When cubic intermetallic Ca4Cd3Pb [Im-3m, no. 229] is calculated with r2SCAN+rVV10, the V/N is 27.6 Å³/atom.
We ran r2SCAN+rVV10 on rhombohedral Cd2Ga2Se5 (cadmium gallium selenide) [R3m, no. 160] and found that its V/N is 25.2 Å³/atom.
We ran DFT (r2SCAN) on Mn3Pt7 [Cmmm] and found that its V/N is 14.9 Å³/atom.
When NbAs (I41md) is measured, the volume is 17.39 Å³/atom (diffraction). We ran DFT (r2SCAN) on NbAs [Fm-3m] (no spin) and found that its V/N is 18.2 Å³/atom.
We ran r2SCAN+rVV10 on IrSbSe4 [P21/m] and found that its V/N is 25.9 Å³/atom.
When monoclinic intermetallic Hf2Ni3Cu4 [C2/m, no. 12] is calculated with DFT (r2SCAN), the V/N is 13.0 Å³/atom.
When Ga4AlSb5 [R3m] is calculated with r2SCAN+rVV10, the V/N is 28.6 Å³/atom.
When tetragonal Mg4Hf12N15H [I4/mmm, no. 139] (spin-restricted) is calculated with DFT (r2SCAN), the V/N is 11.3 Å³/atom.
When BaSr2O3 [P-3m1] is calculated with r2SCAN+rVV10, the V/N is 18.2 Å³/atom.
We ran DFT (r2SCAN) on MnCo2Ga4 [Immm] and found that its V/N is 13.8 Å³/atom.
We ran r2SCANh on triclinic HfSn7O8(SO4)8 [P-1, no. 2] and found that its V/N is 13.2 Å³/atom.
We ran r2SCAN+rVV10 on orthorhombic Cs2AgNbTe4 (cesium silver niobium telluride) [Fddd, no. 70] and found that its V/N is 40.3 Å³/atom.
When tetragonal ordered Ga0.5Al0.5Sb [P-4m2, no. 115] is calculated with r2SCAN+rVV10, the V/N is 28.8 Å³/atom.
We ran DFT (r2SCAN) on Be2Pb2AsP3 [C2] and found that its V/N is 21.5 Å³/atom.
We ran r2SCANh on monoclinic ZnBe15Te8S8 [C2, no. 5] and found that its V/N is 18.4 Å³/atom.
In experiments on LiPN2 (I-42d), the volume is 9.31 Å³/atom (diffraction). When chalcopyrite-type LiPN2 is calculated with HSE06+D3, the V/N is 8.9 Å³/atom.
We ran DFT (r2SCAN) on tetragonal intermetallic Sc5ZrCo4 [P4/mmm, no. 123] and found that its V/N is 17.9 Å³/atom.
When tetragonal intermetallic La2Cu2Ag [P4/mbm, no. 127] is calculated with DFT (r2SCAN), the V/N is 23.3 Å³/atom.
When monoclinic Y5Te7 (yttrium telluride) [C2/m, no. 12] is calculated with DFT (r2SCAN), the V/N is 34.1 Å³/atom.
We ran DFT (r2SCAN) on monoclinic La2ZrO5 (lanthanum zirconium oxide) [C2/c, no. 15] and found that its V/N is 15.3 Å³/atom.
When Ta2Co21B6 [Fm-3m] is calculated with DFT (r2SCAN), the V/N is 9.8 Å³/atom.
We ran DFT (r2SCAN) on Sc3Mg4Al [P4mm] and found that its V/N is 21.9 Å³/atom.
We ran DFT (r2SCAN) on monoclinic RbTa3O8 (rubidium tantalum oxide) [P21/m, no. 11] (spin-restricted) and found that its V/N is 15.8 Å³/atom.
When orthorhombic CuPdAsSe2 [Cmc21, no. 36] is calculated with DFT (r2SCAN), the V/N is 19.6 Å³/atom.
We ran r2SCAN+rVV10 on rhombohedral intermetallic Ba2PtGa [R3m, no. 160] and found that its V/N is 37.3 Å³/atom.
We ran r2SCANh on Cu8Ga7VO16 [C2/m] and found that its V/N is 10.9 Å³/atom.
As measured, PtBi2 (Pa-3) has a volume of 25.09 Å³/atom (diffraction). When pyrite-type PtBi2 [Pa-3, no. 205] is calculated with DFT (r2SCAN), the V/N is 25.8 Å³/atom.
When Ti3Mo3B4 [Amm2] is calculated with DFT (r2SCAN), the V/N is 11.3 Å³/atom.
When Hf5NbN6 [C2/m] is calculated with DFT (r2SCAN), the V/N is 11.5 Å³/atom.
When orthorhombic YAgSe2 (yttrium silver selenide) [P212121, no. 19] is calculated with hybrid DFT (HSE06), the V/N is 25.0 Å³/atom.
We ran DFT (r2SCAN) on rhombohedral intermetallic Mg3Ag4In [R-3m, no. 166] and found that its V/N is 18.4 Å³/atom.
We ran r2SCAN+rVV10 on Bi24MoSb7Te48 [Cm] and found that its V/N is 35.5 Å³/atom.